Simulation summary

Within GGA-PBEsol, tetragonal ScSbSe (#139) is found to have an elastic constant C44 of 26.43 GPa, a Poisson's ratio (Hill average) of 0.292, a longitudinal speed of sound in a polycrystal of 4.563 km/s, a transverse speed of sound in a polycrystal of 2.471 km/s and an elastic Debye temperature of 291.3 K.
Within rigid-ion Morse (force field), trigonal CaZn7O8 (#156) is found to have an elastic constant C44 of 36.89 GPa, a Poisson's ratio (Hill average) of 0.397, a longitudinal speed of sound in a polycrystal of 5.716 km/s, a transverse speed of sound in a polycrystal of 2.359 km/s and an elastic Debye temperature of 344.1 K.
trigonal BaSi2 (P-3m1) was studied in PET-OMAD-S (machine-learned potential), where its elastic constant C44 equals 49.34 GPa, its Poisson's ratio (Hill average) equals 0.234, its longitudinal speed of sound in a polycrystal equals 4.717 km/s, its transverse speed of sound in a polycrystal equals 2.782 km/s and its elastic Debye temperature equals 315.6 K. As measured, BaSi2 (Pnma) has a longitudinal speed of sound of 4.1 km/s (measured sound velocity) and a Debye temperature of 260 K.
Within HSE, RuAuZn2 (Fm-3m) is found to have an elastic constant C44 of 100.7 GPa, a Poisson's ratio (Hill average) of 0.311, a longitudinal speed of sound in a polycrystal of 4.633 km/s, a transverse speed of sound in a polycrystal of 2.427 km/s and an elastic Debye temperature of 333.3 K.
NbB4 (P63/mmc) was studied in PET-OMAD-S (machine-learned potential), where its elastic constant C44 equals 122.9 GPa, its Poisson's ratio (Hill average) equals 0.239, its longitudinal speed of sound in a polycrystal equals 9.004 km/s, its transverse speed of sound in a polycrystal equals 5.271 km/s and its elastic Debye temperature equals 848.6 K.
Within PET-OMat-S (machine-learned potential), trigonal BaLuCu2Ge2 (#164) is found to have an elastic constant C44 of 30.04 GPa, a Poisson's ratio (Hill average) of 0.249, a longitudinal speed of sound in a polycrystal of 3.937 km/s, a transverse speed of sound in a polycrystal of 2.277 km/s and an elastic Debye temperature of 269.1 K.
SrRhO6I (P312) was studied in MACE-MPA-0+D3(BJ) (machine-learned potential), where its elastic constant C44 equals 32.73 GPa, its Poisson's ratio (Hill average) equals 0.305, its longitudinal speed of sound in a polycrystal equals 5.020 km/s, its transverse speed of sound in a polycrystal equals 2.659 km/s and its elastic Debye temperature equals 363.6 K.
tetragonal CdPdAu6 (#139) was studied in PET-OMat-S (machine-learned potential), where its elastic constant C44 equals 20.62 GPa, its Poisson's ratio (Hill average) equals 0.436, its longitudinal speed of sound in a polycrystal equals 3.022 km/s, its transverse speed of sound in a polycrystal equals 1.018 km/s and its elastic Debye temperature equals 131.9 K.
Within PET-OMat-S+D3(BJ) (machine-learned potential), trigonal CaTc2O8 (#164) is found to have an elastic constant C44 of 26.02 GPa and a Poisson's ratio (Hill average) of 0.205.
Within PET-MAD-S 1.6+D3(BJ) (machine-learned potential), hexagonal KLiTe (#187) is found to have an elastic constant C44 of 10.52 GPa, a Poisson's ratio (Hill average) of 0.203, a longitudinal speed of sound in a polycrystal of 3.600 km/s, a transverse speed of sound in a polycrystal of 2.198 km/s and an elastic Debye temperature of 230.6 K.
Within PET-OMat-S (machine-learned potential), rhombohedral BaIr2Ni (#160) is found to have an elastic constant C44 of 10.77 GPa and a Poisson's ratio (Hill average) of 0.321.
Within PET-OMat-S (machine-learned potential), tetragonal ScPt6Cu (#123) is found to have an elastic constant C44 of 101.8 GPa, a Poisson's ratio (Hill average) of 0.339, a longitudinal speed of sound in a polycrystal of 4.174 km/s, a transverse speed of sound in a polycrystal of 2.062 km/s and an elastic Debye temperature of 277.0 K.
Within PET-OMat-S (machine-learned potential), tetragonal EuZn2GaSi (#107) is found to have an elastic constant C44 of 51.91 GPa, a Poisson's ratio (Hill average) of 0.212, a longitudinal speed of sound in a polycrystal of 4.338 km/s, a transverse speed of sound in a polycrystal of 2.621 km/s and an elastic Debye temperature of 323.0 K.
trigonal Cd2Hg4STe5 (#156) was studied in GGA-PBEsol, where its elastic constant C44 equals 12.12 GPa, its Poisson's ratio (Hill average) equals 0.356, its longitudinal speed of sound in a polycrystal equals 2.929 km/s, its transverse speed of sound in a polycrystal equals 1.386 km/s and its elastic Debye temperature equals 145.1 K.
tetragonal Fe4Ga3Ge (#123) was studied in SevenNet-l3i5 (machine-learned potential), where its elastic constant C44 equals 94.92 GPa, its Poisson's ratio (Hill average) equals 0.307, its longitudinal speed of sound in a polycrystal equals 4.947 km/s, its transverse speed of sound in a polycrystal equals 2.608 km/s and its elastic Debye temperature equals 377.0 K.
Within PET-MAD-S 1.6 (machine-learned potential), In2Ga2PSb3 (P3m1) is found to have an elastic constant C44 of 21.03 GPa, a Poisson's ratio (Hill average) of 0.285, a Vickers hardness (empirical estimate) of 3.667 GPa, a longitudinal speed of sound in a polycrystal of 3.890 km/s, a transverse speed of sound in a polycrystal of 2.132 km/s and an elastic Debye temperature of 228.4 K.
tetragonal Al2TeSe4 (#87) was studied in PET-OMat-S (machine-learned potential), where its elastic constant C44 equals 20.14 GPa, its Poisson's ratio (Hill average) equals 0.080, its longitudinal speed of sound in a polycrystal equals 3.270 km/s, its transverse speed of sound in a polycrystal equals 2.210 km/s and its elastic Debye temperature equals 234.9 K.
rhombohedral InAl3AsSb3 (#160) was studied in PET-OMAD-S (machine-learned potential), where its elastic constant C44 equals 22.20 GPa, its Poisson's ratio (Hill average) equals 0.287, its Vickers hardness (empirical estimate) equals 3.763 GPa, its longitudinal speed of sound in a polycrystal equals 4.264 km/s, its transverse speed of sound in a polycrystal equals 2.330 km/s and its elastic Debye temperature equals 252.5 K.
Within PET-OMat-S (machine-learned potential), SrLaPd2As2 (P-3m1) is found to have an elastic constant C44 of 25.82 GPa, a Poisson's ratio (Hill average) of 0.334, a longitudinal speed of sound in a polycrystal of 3.957 km/s, a transverse speed of sound in a polycrystal of 1.976 km/s and an elastic Debye temperature of 230.3 K.
Within MACE-MPA-0 (machine-learned potential), trigonal Zr6C2O (#162) is found to have an elastic constant C44 of 51.74 GPa, a Poisson's ratio (Hill average) of 0.291, a longitudinal speed of sound in a polycrystal of 5.901 km/s, a transverse speed of sound in a polycrystal of 3.206 km/s and an elastic Debye temperature of 415.8 K.
Within HSE, cubic ScLaCuGa (#216) is found to have an elastic constant C44 of 30.20 GPa, a Poisson's ratio (Hill average) of 0.308, a longitudinal speed of sound in a polycrystal of 4.243 km/s, a transverse speed of sound in a polycrystal of 2.233 km/s and an elastic Debye temperature of 263.7 K.
Within PET-MAD-S 1.6 (machine-learned potential), tetragonal CaLu2SbN (#123) is found to have an elastic constant C44 of 38.60 GPa, a Poisson's ratio (Hill average) of 0.267, a longitudinal speed of sound in a polycrystal of 4.112 km/s, a transverse speed of sound in a polycrystal of 2.320 km/s and an elastic Debye temperature of 277.6 K.
Within PET-OMat-S (machine-learned potential), tetragonal Na5PS (#123) is found to have an elastic constant C44 of 33.86 GPa, a Poisson's ratio (Hill average) of 0.136, a longitudinal speed of sound in a polycrystal of 5.709 km/s, a transverse speed of sound in a polycrystal of 3.705 km/s and an elastic Debye temperature of 429.3 K.
tetragonal Al2BAs3 (#119) was studied in PET-OMAD-S (machine-learned potential), where its elastic constant C44 equals 57.68 GPa, its Poisson's ratio (Hill average) equals 0.258, its Vickers hardness (empirical estimate) equals 7.138 GPa, its longitudinal speed of sound in a polycrystal equals 5.958 km/s, its transverse speed of sound in a polycrystal equals 3.402 km/s and its elastic Debye temperature equals 417.3 K.